First-principles data

According to DFT-r2SCAN, a B2 ScAu(110) slab (14.2 Å film) has a surface formation energy of 1.24 J m⁻². At the WC level, BiAlO3 in Pcca shows a calculated smallest direct gap of 2.296 eV. According to rVV10, a sheet of VPdTe4 in Cm (1 layer) has an average nearest-neighbour interatomic distance of 2.689 Å, a separation of the outermost nuclei along the surface normal of 3.819 Å, an a of 3.826 Å and a lattice constant b of 6.354 Å. According to DFT (LDA), a (10-10)-oriented slab of Be2Re intermetallic (about 11 Å thick, with Hf for the outermost Be) has a work function φ of 4.02 eV. According to DFT (LDA), Sc3URe8 intermetallic in P3m1 (remark: doubtful: it includes the strain energy of another functional's geometry) has an excess enthalpy over a mechanical mixture of P63/mmc URe2 and P63/mmc ScRe2 of 45.54 meV atom⁻¹. According to MACE-MPA-0+D3(BJ) (machine-learned potential), a CsTlTeSe2(001) slab in C2/m (9.0 Å film) has a surface formation energy of 0.20 J m⁻². At the r2SCAN+rVV10 level, the neutral point defect Sb(i) in lanthanum nickel gold antimonide La2Ni4AuSb3 in P-4m2 (30-atom cell, from the pure elements) (remark: doubtful: it includes the strain energy of another functional's geometry) shows a formation energy of 2.11 eV. According to DFT-HSE06, the neutral point defect V(Br) in CsCdCl2Br in P4/mmm (40-atom cell) (remark: doubtful: the k-mesh, or the interpolation on it, may be too coarse) has a calculated max. energy gap near E_F of 2.524 eV. At the BEEF-vdW level, AgCu4Al3 intermetallic in Pmma shows a density of electronic states g(E) within roughly 0.4 eV on either side of the Fermi level of 0.237 states/eV per atom. At the rVV10 level, a sheet of Sc2Bi2Sb2Te9 in Cm (2 layers) shows a cleavage energy of 0.39 J m⁻². According to vdW-DF, the (010) surface of Ba2ZnAl2 in Immm (13.7 Å film) has a density of electronic states g(E) within roughly 0.2 eV on either side of the Fermi level of 0.759 states/eV per atom. At the r2SCAN+SOC level, the point defect Sb(Ge) (site 4 of 6) in ordered Ge0.75Si0.25 in P21/m (1 in 24) shows a substitutional energy of 0.96 eV. At the SevenNet-l3i5 (machine-learned potential) level, Mn substituting for Co (site 1 of 3) in FeCo3B4 in Pm (1 in 12) shows a substitutional energy of 0.05 eV. At the MACE-MPA-0 (machine-learned potential) level, the (100) surface of YFe4As2 in P42/mnm (10.7 Å film) shows a surface formation energy of 1.35 J m⁻². At the r2SCAN+rVV10 level, a RhAsP(001) slab in P21/c (5.5 Å film) shows a calculated band gap of 0.00 eV. At the BEEF-vdW level, a neutral Ag vacancy (site 1 of 2) in Ag3BiSe4 in Pmn21 (32-atom cell) (remark: doubtful: the cells may differ in a second way, such as a distortion that only some of them made, so their differences needn't come from the stated change) shows a density of electronic states g(E) within roughly 0.4 eV on either side of the Fermi level of 0.627 states/eV per atom. At the WC level, the point defect Zr(La) in lanthanum copper oxide LaCuO3 in Ama2 (1 in 8) shows a net magnetic moment of the simulation cell (spin only) of 0.997 μ_B and a largest local spin magnetic moment μ_spin of 0.168 μ_B. According to DFT (LDA), the lanthanum lead carbide La3PbC in Pm-3m has a density of electronic states g(E) within roughly 0.4 eV on either side of the Fermi level of 0.536 states/eV per atom. According to MACE-MPA-0 (machine-learned potential), a neutral Zn vacancy in ZrCu4Zn in F-43m (24-atom cell, from the pure elements) has a formation energy of 1.79 eV. At the DFT-r2SCAN level, Ti4V9 intermetallic in R-3m shows a density of electronic states g(E) within roughly 0.4 eV on either side of the Fermi level of 1.593 states/eV per atom. At the DFT (LDA) level, Sr2Ir3Rh intermetallic in R-3m shows a density of electronic states g(E) within roughly 0.4 eV on either side of the Fermi level of 1.102 states/eV per atom. According to PBEsol+DMFT, Y2Pd5PtSi in Cm has a largest long-lived d-shell local moment in the paramagnetic state of 0.015 μ_B, a maximum short-time (τ = 0) d-shell moment of 0.708 μ_B and a m*/m_band of 1.010. According to DFT-r2SCAN, a (010) slab of lanthanum yttrium scandium oxide La2YScO6 in P21/c (5.9 Å film) has a valence band maximum below the vacuum level of 5.48 eV. According to r2SCAN+rVV10, the point defect Se(As) (next to 3 As and 1 Fe) in iron arsenide FeAs4 in C2/m (1 in 24) has a substitutional energy of 0.79 eV. At the DFT-PBEsol level, the aluminum tin tungsten oxide Al2SnWO8 in Cm shows an a of 12.21 Å, a lattice constant b of 3.785 Å and a unit-cell parameter c of 6.472 Å. As measured, PbTe (rock salt, Fm-3m) has a band gap of 0.19 eV (4 K, earlier experiment). According to rVV10, PbTe in P63/mmc has a calculated band gap of 0.00 eV. According to DFT-PBEsol, the neutral point defect V(Si) in Ti3Ta3C4Si2 in P-3m1 (48-atom cell) has a density of electronic states g(E) within roughly 0.4 eV on either side of the Fermi level of 0.356 states/eV per atom. At the DFT-r2SCAN level, the (010) surface of SrInClBr2 in P21/m (14.1 Å film) shows an electron affinity of 2.25 eV. According to DFT-PBEsol, InAl3P4 in Pmm2 has a shear modulus (VRH average) of 41.86 GPa, an E_Hill of 107.2 GPa, a Poisson's ratio ν_H in the Hill approximation of 0.281, an estimated Vickers hardness (empirical correlation) of 6.321 GPa, a polycrystalline longitudinal sound velocity of 6.681 km/s and a S-wave velocity of the polycrystalline material of 3.689 km/s. According to vdW-DF2, Nb2WMo2S10 in Cm (remark: doubtful: it includes the strain energy of another functional's geometry) has a formation energy from the elements of -1.02 eV/atom. At the DFT-HSE06 level, a ZnGePAs(010) slab in Cc (11.8 Å film) shows an electron affinity of 4.35 eV. According to DFT-HSE06, Zn7SeTe6 in R3m has a calculated max. energy gap near E_F of 1.657 eV and a calculated E_gap (HOMO-LUMO) of 1.657 eV.